Computed values

At the r²SCAN+rVV10 level, C15H13BrN2O (P21) shows an O-site Vzz of -13.7 ×10²¹ V/m², an EFG asymmetry (O) of 0.41, an O NQCC (absolute value) of 8.48 MHz, a highest nuclear quadrupole resonance frequency of oxygen of 2.47 MHz, a Br-site Vzz of 72.4 ×10²¹ V/m² and an EFG asymmetry (Br) of 0.11.
At the r²SCAN+rVV10 level, TlOsH2Br8 (C2/m) shows a Tl-site Vzz of -15.6 ×10²¹ V/m², an EFG asymmetry (Tl) of 0.55, a H-site Vzz of 1.53 ×10²¹ V/m², an EFG asymmetry (H) of 0.02, a H NQCC (absolute value) of 0.106 MHz and a highest nuclear quadrupole resonance frequency of hydrogen of 0.080 MHz.
At the r2SCAN level, Na4Y3ScS8 (R-3m) shows an Y-site Vzz of 1.87 ×10²¹ V/m², an EFG asymmetry (Y) of 0.24, a Sc-site Vzz of 0.25 ×10²¹ V/m², an EFG asymmetry (Sc) of 0.00, a Sc NQCC (absolute value) of 1.32 MHz and a highest nuclear quadrupole resonance frequency of scandium of 0.283 MHz.
At the r2SCAN level, Zr2TiNi3PdAs4 (Pm) shows a Ti-site Vzz of -1.12 ×10²¹ V/m², an EFG asymmetry (Ti) of 0.91, a Ti NQCC (absolute value) of 6.70 MHz and a highest nuclear quadrupole resonance frequency of titanium of 1.31 MHz.
According to r2SCAN, PdPtIn (C2/m) has a Pd-site Vzz of 4.91 ×10²¹ V/m², an EFG asymmetry (Pd) of 0.06, a Pd NQCC (absolute value) of 78.4 MHz, a highest nuclear quadrupole resonance frequency of palladium of 23.5 MHz, an In-site Vzz of 5.72 ×10²¹ V/m² and an EFG asymmetry (In) of 0.01.
According to r²SCAN+rVV10, KI2Br6 (C2/c) has a K-site Vzz of -0.70 ×10²¹ V/m², an EFG asymmetry (K) of 0.42, a K NQCC (absolute value) of 1.02 MHz, a highest nuclear quadrupole resonance frequency of potassium of 0.522 MHz, an I-site Vzz of 123 ×10²¹ V/m² and an EFG asymmetry (I) of 0.98.
According to r2SCAN, YGaAl4 (Immm) has an Al-site Vzz of 2.03 ×10²¹ V/m², an EFG asymmetry (Al) of 0.29, an Al NQCC (absolute value) of 7.21 MHz and a highest nuclear quadrupole resonance frequency of aluminum of 2.13 MHz.
According to r2SCAN, Sr3Pd2Zn2P4 (P-3m1) has a Zn-site Vzz of 0.61 ×10²¹ V/m², an EFG asymmetry (Zn) of 0.00, a Zn NQCC (absolute value) of 1.80 MHz and a highest nuclear quadrupole resonance frequency of zinc of 0.539 MHz.
According to r²SCAN+rVV10, PbN2Cl2 (C2/m) has a Pb-site Vzz of 10.9 ×10²¹ V/m², an EFG asymmetry (Pb) of 0.02, a N-site Vzz of -11.4 ×10²¹ V/m², an EFG asymmetry (N) of 0.00, a N NQCC (absolute value) of 5.64 MHz and a highest nuclear quadrupole resonance frequency of nitrogen of 4.24 MHz.
According to r²SCAN+U, CaMn3(P2O7)2 (P21/c) has a Ca-site Vzz of -2.57 ×10²¹ V/m², an EFG asymmetry (Ca) of 0.61, a Ca NQCC (absolute value) of 2.53 MHz and a highest nuclear quadrupole resonance frequency of calcium of 0.521 MHz.
At the r2SCAN level, Y2MgIn2 (P4/mbm) shows an In-site Vzz of -11.5 ×10²¹ V/m², an EFG asymmetry (In) of 0.43, an In NQCC (absolute value) of 214 MHz and a highest nuclear quadrupole resonance frequency of indium of 35.1 MHz.
According to r2SCAN, LaCu4In8 (I4/mmm) has a La-site Vzz of 1.96 ×10²¹ V/m², an EFG asymmetry (La) of 0.00, a La NQCC (absolute value) of 9.77 MHz, a highest nuclear quadrupole resonance frequency of lanthanum of 2.09 MHz, a Cu-site Vzz of -1.49 ×10²¹ V/m² and an EFG asymmetry (Cu) of 0.56.
According to r2SCAN, Sc8Ge3PTe4 (R-3m) has a Ge-site Vzz of 0.60 ×10²¹ V/m², an EFG asymmetry (Ge) of 0.32, a Ge NQCC (absolute value) of 2.84 MHz, a highest nuclear quadrupole resonance frequency of germanium of 0.470 MHz, a P-site Vzz of 0.10 ×10²¹ V/m² and an EFG asymmetry (P) of 0.00.
According to r2SCAN, Sc2Rh5Si (Pbam) has a Sc-site Vzz of -0.40 ×10²¹ V/m², an EFG asymmetry (Sc) of 0.41, a Sc NQCC (absolute value) of 2.12 MHz, a highest nuclear quadrupole resonance frequency of scandium of 0.446 MHz, a Si-site Vzz of 2.30 ×10²¹ V/m² and an EFG asymmetry (Si) of 0.81.
According to r2SCAN, strontium zirconium oxide (C2/m) has a Sr-site Vzz of 10.6 ×10²¹ V/m², an EFG asymmetry (Sr) of 0.33, a Sr NQCC (absolute value) of 78.5 MHz, a highest nuclear quadrupole resonance frequency of strontium of 13.0 MHz, a Zr-site Vzz of -5.65 ×10²¹ V/m² and an EFG asymmetry (Zr) of 0.86. Measurements on SrZrO3 (Pnma) find a field gradient asymmetry of 0.62 (for Sr, by nuclear magnetic resonance) and a quadrupole coupling of 31.2 MHz (for Sr, for ⁸⁷Sr, by nuclear magnetic resonance).
According to r²SCAN+rVV10, C14H6CaCuN2O8 (P21/c) has a Ca-site Vzz of -2.11 ×10²¹ V/m², an EFG asymmetry (Ca) of 0.38, a Ca NQCC (absolute value) of 2.08 MHz, a highest nuclear quadrupole resonance frequency of calcium of 0.440 MHz, a Cu-site Vzz of 4.61 ×10²¹ V/m² and an EFG asymmetry (Cu) of 0.84.
At the r2SCAN level, CaPdAs (Pnma) shows a Ca-site Vzz of 0.52 ×10²¹ V/m², an EFG asymmetry (Ca) of 0.04, a Ca NQCC (absolute value) of 0.509 MHz, a highest nuclear quadrupole resonance frequency of calcium of 0.109 MHz, an As-site Vzz of 7.13 ×10²¹ V/m² and an EFG asymmetry (As) of 0.35.
At the r2SCAN level, Cs2AgMgF6 (P4/mmm) shows a Mg-site Vzz of -1.39 ×10²¹ V/m², an EFG asymmetry (Mg) of 0.00, a Mg NQCC (absolute value) of 6.67 MHz and a highest nuclear quadrupole resonance frequency of magnesium of 2.00 MHz.
According to r2SCAN, V4Mo2Ru3 (P-3m1) has a Mo-site Vzz of -0.23 ×10²¹ V/m², an EFG asymmetry (Mo) of 0.00, a Mo NQCC (absolute value) of 0.120 MHz and a highest nuclear quadrupole resonance frequency of molybdenum of 0.036 MHz.
According to r2SCAN, Zr3Zn3Ga2 (Cmcm) has a Ga-site Vzz of 5.13 ×10²¹ V/m², an EFG asymmetry (Ga) of 0.24, a Ga NQCC (absolute value) of 21.2 MHz and a highest nuclear quadrupole resonance frequency of gallium of 10.7 MHz.
According to r2SCAN, Ca3PtGa3Sn2 (P-62m) has a Ca-site Vzz of -0.84 ×10²¹ V/m², an EFG asymmetry (Ca) of 0.84, a Ca NQCC (absolute value) of 0.826 MHz, a highest nuclear quadrupole resonance frequency of calcium of 0.164 MHz, a Ga-site Vzz of -6.10 ×10²¹ V/m² and an EFG asymmetry (Ga) of 0.12.
At the r2SCAN level, Y6As2PS3 (C2/m) shows an As-site Vzz of 1.52 ×10²¹ V/m², an EFG asymmetry (As) of 0.11, an As NQCC (absolute value) of 11.4 MHz, a highest nuclear quadrupole resonance frequency of arsenic of 5.72 MHz, a P-site Vzz of 0.68 ×10²¹ V/m² and an EFG asymmetry (P) of 0.22.
At the r2SCAN level, CsK4GaO4 (Pbca) shows a Cs-site Vzz of -16.9 ×10²¹ V/m², an EFG asymmetry (Cs) of 0.84, a Cs NQCC (absolute value) of 1.40 MHz, a highest nuclear quadrupole resonance frequency of cesium of 0.278 MHz, a Ga-site Vzz of 0.56 ×10²¹ V/m² and an EFG asymmetry (Ga) of 0.82.
According to r2SCAN, Y3CuGa3Ge2 (P-62m) has a Ga-site Vzz of -4.85 ×10²¹ V/m², an EFG asymmetry (Ga) of 0.53, a Ga NQCC (absolute value) of 20.1 MHz, a highest nuclear quadrupole resonance frequency of gallium of 10.5 MHz, a Ge-site Vzz of -11.7 ×10²¹ V/m² and an EFG asymmetry (Ge) of 0.00.
According to r²SCAN+rVV10, C11H15ClN2O2 (P21/m) has a Cl-site Vzz of 35.1 ×10²¹ V/m², an EFG asymmetry (Cl) of 0.13, a Cl NQCC (absolute value) of 69.4 MHz and a highest nuclear quadrupole resonance frequency of chlorine of 34.8 MHz.
At the r²SCAN+rVV10 level, BaNiNpSe3 (Cmcm) shows a Ba-site Vzz of -2.22 ×10²¹ V/m², an EFG asymmetry (Ba) of 0.91, a Ba NQCC (absolute value) of 12.7 MHz, a highest nuclear quadrupole resonance frequency of barium of 7.16 MHz, a Ni-site Vzz of -3.33 ×10²¹ V/m² and an EFG asymmetry (Ni) of 0.84.
According to r2SCAN, TbCoGe (Pnma) has a Co-site Vzz of 4.69 ×10²¹ V/m², an EFG asymmetry (Co) of 0.64, a Co NQCC (absolute value) of 47.6 MHz, a highest nuclear quadrupole resonance frequency of cobalt of 9.77 MHz, a Ge-site Vzz of -2.93 ×10²¹ V/m² and an EFG asymmetry (Ge) of 0.85.
At the r²SCAN+rVV10 level, Cs3VS4 (Pnma) shows a V-site Vzz of -0.59 ×10²¹ V/m², an EFG asymmetry (V) of 0.55, a V NQCC (absolute value) of 0.746 MHz and a highest nuclear quadrupole resonance frequency of vanadium of 0.155 MHz.
At the r2SCAN level, Mo6Fe3RhN2 (P21) shows a Rh-site Vzz of -0.78 ×10²¹ V/m² and an EFG asymmetry (Rh) of 0.81.
At the r²SCAN+U level, Ba7Ca2Mn3Cr2O20 (C2/m) shows a Ca-site Vzz of -0.52 ×10²¹ V/m², an EFG asymmetry (Ca) of 0.20, a Ca NQCC (absolute value) of 0.514 MHz, a highest nuclear quadrupole resonance frequency of calcium of 0.110 MHz, a Cr-site Vzz of 9.55 ×10²¹ V/m² and an EFG asymmetry (Cr) of 0.08.
At the r²SCAN+U+rVV10 level, HfTiCl6 (P-31c) shows a Hf-site Vzz of 0.054 ×10²¹ V/m², an EFG asymmetry (Hf) of 0.27, a Hf NQCC (absolute value) of 4.37 MHz, a highest nuclear quadrupole resonance frequency of hafnium of 0.929 MHz, a Ti-site Vzz of 4.43 ×10²¹ V/m² and an EFG asymmetry (Ti) of 0.01.
At the r2SCAN level, Sc4InC2Bi (P-6m2) shows an In-site Vzz of -32.7 ×10²¹ V/m², an EFG asymmetry (In) of 0.00, an In NQCC (absolute value) of 610 MHz, a highest nuclear quadrupole resonance frequency of indium of 102 MHz, a C-site Vzz of 0.51 ×10²¹ V/m² and an EFG asymmetry (C) of 0.00.